Computed values

Within WC, YGa₃ [Pm3̄m, No. 221] (remark: doubtful) is found to have a Fermi-surface average of v_F of 7.641 10⁵ m/s.
FeCoPdNi [Pmmm, No. 47] (biaxially strained by -1.5% in the (100) plane) was studied in PBEsol (remark: doubtful), where its Fermi-surface average of v_F equals 3.459 10⁵ m/s.
Within revTPSS, CoPt [Pm3̄m, No. 221] (at the lattice parameters of CoFe) (remark: doubtful) is found to have a Fermi-surface average of v_F of 2.692 10⁵ m/s.
TaNbRu2 [P4/mmm] (+1.5% biaxial strain in the (100) plane) was studied in PBE (remark: doubtful), where its Fermi-surface average of v_F equals 3.884 10⁵ m/s.
ScRh [Pm-3m] (on the lattice of YRh) was studied in PBEsol (remark: doubtful), where its Fermi-surface average of v_F equals 4.491 10⁵ m/s.
Within r2SCAN, hexagonal close-packed Sr (remark: doubtful) is found to have a Fermi-surface average of v_F of 2.985 10⁵ m/s.
TaNbN₂ [P4/mmm, No. 123] was studied in LDA, where its Fermi-surface average of v_F equals 8.594 10⁵ m/s.
Within PBE, Hf₂SiGe [Pmmm, No. 47] (remark: doubtful) is found to have a Fermi-surface average of v_F of 4.818 10⁵ m/s.
ZrN [P6₃/mmc, No. 194] (biaxially strained by -1.5% in the (0001) plane) was studied in LDA (remark: doubtful), where its Fermi-surface average of v_F equals 4.970 10⁵ m/s.
PtSe₂ [P3̄m1, No. 164] (at the lattice parameters of PtS₂) was studied in PBE+D3(BJ) (remark: doubtful), where its Fermi-surface average of v_F equals 5.039 10⁵ m/s.
Within PBEsol, Heusler Co₂FeIn [Fm3̄m, No. 225] is found to have a Fermi-surface average of v_F of 5.586 10⁵ m/s and a maximum site-projected spin moment of 2.776 μ_B.
Within PBE, Co2FeSi [Fm-3m] is found to have a Fermi-surface average of v_F of 2.859 10⁵ m/s and a maximum site-projected spin moment of 2.767 μ_B. Experiment gives it an ordered moment of 2.6 μB (L2_1 full Heusler, for Fe, 300 K, XMCD at L2).
Within LDA, hcp La (biaxially strained by +2% in the (0001) plane) is found to have a Fermi-surface average of v_F of 3.728 10⁵ m/s and a mean biaxial stress (tension positive) of 0.707 GPa.
L10 AuCu was studied in PBEsol (remark: doubtful), where its Fermi-surface average of v_F equals 11.75 10⁵ m/s.
Within PBEsol, Cu3Au-type PdCu₃ (remark: doubtful) is found to have a Fermi-surface average of v_F of 6.226 10⁵ m/s.
LiAg₂Bi [Fm3̄m, No. 225] was studied in PBEsol, where its Fermi-surface average of v_F equals 7.776 10⁵ m/s.